DFT results

With LAK, we obtain for ordered In0.125Ga0.75Al0.125N (Cm) (+1.5% uniaxial strain along [100]) a me* of 0.20 mₑ.
Calculations on NaLaZr2O6 (P4/mmm) with SevenNet-0 (machine-learned potential) yield a B0 of 162 GPa.
Calculations on NaCl-type thallium monobromide (+2.4% uniaxial strain along [001]) with PET-OMAD-S (machine-learned potential) yield an atomic volume of 35.9 Å³ per atom. Measurements on unstrained TlBr (Pm-3m) find a volume of 31.52 Å³/atom (diffraction).
Calculations on hexagonal close-packed iridium (+1% biaxial strain in the (0001) plane) with GFN1-xTB (tight binding) (remark: without LO-TO splitting) yield a highest phonon wavenumber at q = 0 (without LO–TO splitting) of 107 cm-1.